Computed values

Q: What does DFT (PBE) give for rock-salt HfC (space group Fm-3m) (-2% uniaxial strain along [001])?
A: The calculated density is 12.78 g/cc, the mean nearest-neighbor separation is 2.277 angstrom, the minimum distance from Hf to its nearest neighbors is 2.277 angstrom, the maximum first-shell Hf–neighbour separation r_max is 2.332 angstrom and the average strain perpendicular to the loading direction is 0.352 %.
Experimentally, unstrained HfC (Fm-3m) has a density of 12.6 g/cm³ (theoretical density).

Q: What does MEAM (force field) give for hexagonal Co5Cu (space group P-62m, #189)?
A: The average volume per atom is 11.3 Å^3/atom.

Task: estimate the revTPSS result for WMoN2 (space group P63/mmc) (remark: doubtful: it includes the strain energy of another functional's geometry).
Answer: energy relative to the P3m1 ordering with 12% unlike pairs 38.28 meV per atom

Task: estimate the WC result for rock-salt ZrN (+0.8% biaxial strain in the (001) plane).
Answer: density of states within about 0.2 eV of the Fermi energy 0.332 states/eV per atom, average Fermi velocity 10.21 10⁵ m/s, strain energy E_s 3.188 meV per atom and mean in-plane normal stress in the tension-positive convention 5.172 GPa

Task: estimate the DFT-LDA result for B2 TaRu.
Answer: density of states within about 0.2 eV of the Fermi energy 1.500 states/eV per atom and average Fermi velocity 3.585 10⁵ m/s

Task: estimate the DFT (r2SCAN) result for hexagonal CoZn (space group P-6m2, #187) (+2.25% biaxial strain in the (0001) plane).
Answer: total magnetic moment per atom 0.85 μ_B/atom

Q: What does DFT (r2SCAN) give for trigonal CoPt2Si6 (space group P-3m1, #164)?
A: The average volume per atom is 14.7 Å^3/atom.

Q: What does DFT (PBE) give for trigonal PdPtPI (space group P3m1, #156) (on the lattice of PdPtAsI) (remark: doubtful)?
A: The average Fermi velocity is 3.448 10⁵ m/s.

Q: What does DFT (PBEsol) give for orthorhombic Ta2Cr3NbC6 (space group Pmmm, #47) (+0.75% uniaxial strain along [010])?
A: The spin polarization near E_F is 39.70 %, the largest local magnetic moment (spin contribution) is 1.921 Bohr magnetons, the strain energy E_s is 0.948 meV per atom and the uniaxial tensile stress (negative in compression) is 4.354 GPa.

Task: estimate the DFT (PBEsol) result for rock-salt HfN (remark: doubtful).
Answer: mean nearest-neighbor separation 2.253 angstrom and mean bond length between the Hf site and its 6 nearest neighbours 2.253 angstrom

Task: estimate the DFT (PBE) result for tetragonal VZrC2 (space group P4/nmm, #129) (remark: doubtful: it includes the strain energy of another functional's geometry).
Answer: heat of formation -0.54 eV/atom

Q: What does DFT (PBE) give for a sheet of WMoTe4 (-1.6% biaxial strain in its plane)?
A: The mean nearest-neighbor separation is 2.721 angstrom, the vertical height h between the lowest and highest atoms is 3.663 angstrom, the minimum distance from Mo to its nearest neighbors is 2.720 angstrom and the maximum first-shell Mo–neighbour separation r_max is 2.722 angstrom.

Q: What does DFT (PBEsol) give for Ba3ZrTi2O9 (space group Cmm2) (at 5 GPa)?
A: The maximum first-shell Ba–neighbour separation r_max is 2.932 angstrom and the relative volume change is -3.191 %.

Task: estimate the PET-OMat-S (machine-learned potential) result for trigonal Co6Mn (space group P-3m1, #164).
Answer: lowest optical phonon frequency at Γ (imaginary shown as negative) 36.33 cm⁻¹

Q: What does TPSS give for cubic Y2FeAlO6 (space group Fm-3m, #225) (on the lattice of La2FeAlO6)?
A: The computed band gap E_g is 0.59 eV.

Task: estimate the PET-OMat-S (machine-learned potential) result for trigonal InGa2N3 (space group P3m1, #156).
Answer: average volume per atom 13.2 Å^3/atom

Task: estimate the DFT-LDA result for tetragonal perovskite PbVO3 (spins alternating (001) planes).
Answer: largest local magnetic moment (spin contribution) 1.039 Bohr magnetons

Q: What does DFT (PBE) give for AlP (space group R-3m)?
A: The heat of formation is -0.35 eV/atom.
When AlP (F-43m) is measured, the formation enthalpy is -164.5 kJ/mol (298 K, relative to white phosphorus).

Q: What does DFT (PBEsol) give for trigonal InGaP2 (space group P3m1, #156) (+3% uniaxial strain along [11-20])?
A: The computed minimum direct band gap is 0.438 eV.
Measurements on unstrained InGaP2 (alloy, F-43m) find a band gap of 1.9 eV (295 K).

Task: estimate the PET-OMat-S+D3(BJ) (machine-learned potential) result for monoclinic Ga4P2AsSb (space group Pm, #6) (on the lattice of In4P2AsSb).
Answer: bulk elastic modulus 19 GPa

Task: estimate the DFT-LDA result for cubic CuInIr4O8 (space group F-43m, #216) (+2.4% uniaxial strain along [110], other dimensions held).
Answer: computed band gap E_g 0.00 eV

Task: estimate the hybrid DFT (HSE06) result for trigonal InGa3N4 (space group P3m1, #156).
Answer: computed minimum direct band gap 1.714 eV
In the lab, InGa3N4 (alloy, P63mc) shows a band gap of 2.55 eV (film, 105 nm, 295 K, optical transmission).

Task: estimate the DFT (r2SCAN) result for cubic perovskite PbSnO3 (at 2.5 GPa).
Answer: average volume per atom 13.3 Å^3/atom
Experimentally, PbSnO3 (Fd-3m) at ambient pressure has a volume of 15.39 Å³/atom (diffraction).

Q: What does PBE+D3(BJ) give for InGa3Te2Se2 (space group P3m1)?
A: The CBM effective mass is 0.09 mₑ.

Task: estimate the DFT (PBEsol) result for orthorhombic Cs4SnTeS3 (space group Imm2, #44) (Cm order with 33% unlike pairs).
Answer: heat of formation -0.96 eV/atom

Task: estimate the DFT (PBE) result for rhombohedral Zn2HfSiO6 (space group R3, #146).
Answer: heat of formation -2.28 eV/atom

Q: What does DFT (PBE) give for rhombohedral LaNdBi2 (space group R-3m, #166) (-3% biaxial strain in the (0001) plane)?
A: The average Fermi velocity is 1.432 10⁵ m/s, the largest local magnetic moment (spin contribution) is 3.056 Bohr magnetons, the strain energy E_s is 3.381 meV per atom and the mean in-plane normal stress in the tension-positive convention is -2.026 GPa.

Task: estimate the MACE-MPA-0+D3(BJ) (machine-learned potential) result for C5SiN8 (space group R-3m).
Answer: average volume per atom 6.6 Å^3/atom

Q: What does PBE0 give for Mg2Cd2ZnHgTe6 (space group P1)?
A: The computed band gap E_g is 2.34 eV.

Task: estimate the GW (G0W0@PBE) result for LiBeAs (space group P4/nmm) (+2.25% biaxial strain in the (110) plane, other dimensions held).
Answer: computed minimum direct band gap 2.043 eV

Task: estimate the PBE+D3(BJ) result for tetragonal CuSnO2 (space group P4mm, #99).
Answer: calculated density 5.811 g/cc, mean nearest-neighbor separation 2.031 angstrom, a 3.846 angstrom, unit-cell parameter c 4.139 angstrom and mean bond length between the Cu site and its 4 nearest neighbours 1.954 angstrom

Task: estimate the revPBE result for monoclinic Cd4TeSeS2 (space group Cm, #8).
Answer: average volume per atom 29.7 Å^3/atom